DFT-LDA gives tetragonal Mg2Au2Ga (P4/mbm) a density of states N(E) averaged over approximately E_F ± 0.2 eV of 0.307 states/eV per atom and a ΔE (vs. Immm phase) of 2.57 meV/atom. HSE06 hybrid DFT gives orthorhombic Ti5NbCu6 (Immm) (remark: doubtful: it includes the strain energy of another functional's geometry) a ΔH_f of 0.04 eV per atom. DFT (PBEsol) gives tetragonal Pt8Li (I4/mmm) a density of states N(E) averaged over approximately E_F ± 0.2 eV of 1.002 states/eV per atom, a Hill shear modulus of 100.7 GPa, an isotropic Young's modulus in the Voigt–Reuss–Hill (VRH) scheme of 266.9 GPa, an elastic stiffness constant C11 of 405.6 GPa, an elastic stiffness constant C12 of 152.7 GPa and an elastic stiffness constant C13 of 206.4 GPa. DFT (PBEsol) gives monoclinic RbScI4O12 (C2) a ΔH_f of -1.08 eV per atom. rev-vdW-DF2 predicts that GeSe2 (P-3m1) has a density of states N(E) averaged over approximately E_F ± 0.2 eV of 0.384 states/eV per atom, a mean magnitude of the group velocity on the Fermi surface of 3.060 10⁵ m/s, a Hill shear modulus of 15.98 GPa, an isotropic Young's modulus in the Voigt–Reuss–Hill (VRH) scheme of 41.45 GPa, a ΔE (vs. P41212 phase) of 36.66 meV/atom and a polycrystalline Poisson's ratio ν (Hill average) of 0.297. When GeSe2 (amorphous) is measured, the shear modulus is 11 GPa and the Young's modulus is 27.5 GPa. r2SCAN meta-GGA gives tetragonal CaTaNO2 (P4/mmm) an elastic stiffness constant C13 of 100.3 GPa, an elastic stiffness constant C33 of 463.7 GPa, an elastic stiffness constant C44 of 106.5 GPa, a polycrystalline Poisson's ratio ν (Hill average) of 0.254, a polycrystalline longitudinal sound velocity of 7.496 km/s and a transverse wave speed c_T in a polycrystalline solid of 4.305 km/s. HSE06 hybrid DFT gives trigonal CsHgGaF6 (P312) (remark: doubtful: two programs disagree under PBEsol) a hole effective mass m_h* harmonically averaged over directions of 8.649 m_e. r2SCAN meta-GGA predicts that tetragonal NbV4Rh5 (P4/mmm) (under uniaxial strain of -1.2% in the [100] direction) has a cell volume per atom of 13.8 A^3/atom. HSE06 hybrid DFT gives triclinic La4Pd3Rh (P-1) (+2% biaxial (001) strain at constant perpendicular cell length) a density of states N(E) averaged over approximately E_F ± 0.4 eV of 0.583 states/eV per atom, an energy relative to the unstrained structure of 9.451 meV/atom and a mean in-plane stress σ_∥ (positive = tensile) of 2.829 GPa. HSE06 hybrid DFT predicts that trigonal Co2Ga2Se5 (P-3m1) (P = 1.5 GPa) has a computed E_gap of 0.00 eV. PET-OMat-S (machine-learned potential) gives rhombohedral Sn6NO (R-3) (remark: doubtful: it relaxed to a cell whose proportions differ from the given one's by over 8%) a cell volume per atom of 22.3 A^3/atom. rVV10 gives monoclinic MgCd2Cl6 (C2/m) a ΔH_f of -1.55 eV per atom. rev-vdW-DF2 gives monoclinic HfSn2S2Se4 (Cm) a ΔH_f of -0.72 eV per atom. r2SCAN meta-GGA predicts that rhombohedral Pb5SnZnSe7 (R3m) (+2% strain along the [0001] axis, no transverse cell relaxation) has a mean nearest-neighbour distance of 2.894 angstrom, a shortest Zn–neighbor distance in the first coordination shell of 2.632 angstrom and a d_max from Zn to its first coordination shell of 3.085 angstrom. DFT (PBEsol) predicts that monoclinic La2Si2O7 (C2/m) has an electron effective mass of 0.64 m_e. r2SCAN+D3(BJ) predicts that tetragonal VF5 (P4/n) has an a-axis lattice constant of 6.000 angstrom, a length of lattice vector c of 4.295 angstrom, a mass per unit volume of 3.135 g/cc and a mean nearest-neighbour distance of 1.732 angstrom. MACE-MPA-0 (machine-learned potential) gives Mn2N (P-31m) a ΔH_f of -0.37 eV per atom. r2SCAN meta-GGA predicts that tetragonal ZrCo2Ge3 (I4/mmm) (-3% biaxial (001) strain at constant perpendicular cell length) has a density of states N(E) averaged over approximately E_F ± 0.4 eV of 0.540 states/eV per atom, an energy relative to the unstrained structure of 30.69 meV/atom and a mean in-plane stress σ_∥ (positive = tensile) of -11.04 GPa. evGW0@r2SCAN gives orthorhombic Li2HgGeS2Se2 (Fmm2) (+2% biaxial (001) strain at constant perpendicular cell length) a computed minimum vertical band gap of 2.561 eV. HSE06 hybrid DFT gives In4GaN5 (I4/m) (+1.6% uniaxial strain along [100]) a length of lattice vector c of 4.562 angstrom, a mass per unit volume of 8.294 g/cc, a mean nearest-neighbour distance of 2.218 angstrom, a shortest N–neighbor distance in the first coordination shell of 2.152 angstrom, a d_max from N to its first coordination shell of 2.447 angstrom and a mean transverse strain ε_trans of -0.463 %. DFT (PBEsol) predicts that ZrNb3Fe (R3m) has a density of states N(E) averaged over approximately E_F ± 0.2 eV of 0.935 states/eV per atom. HSEsol+SOC predicts that rhombohedral Sc4Ag2AuAl (R-3m) has a cell volume per atom of 19.3 A^3/atom. WC predicts that SrCaS2O8 (R-3) (-0.8% uniaxial strain along [0001]) has a hole effective mass m_h* harmonically averaged over directions of 2.857 m_e. rVV10+U gives ceria (CeO2) (Fm-3m) a polycrystalline Poisson's ratio ν (Hill average) of 0.320, a polycrystalline longitudinal sound velocity of 6.410 km/s, a transverse wave speed c_T in a polycrystalline solid of 3.298 km/s and a Θ_D (elastic) of 457.4 K. When CeO2 (Fm-3m) is measured, the Poisson's ratio is 0.311 (cubic), the longitudinal speed of sound is 6.357 km/s (cubic fluorite, ceramic, ultrasonic time of flight in Paris-Edinburgh press), the transverse speed of sound is 3.39 km/s (cubic fluorite, ceramic, ultrasonic time of flight in Paris-Edinburgh press) and the Debye temperature is 455 K (polycrystal, calorimetric, T^3 term of the heat capacity below 10 K).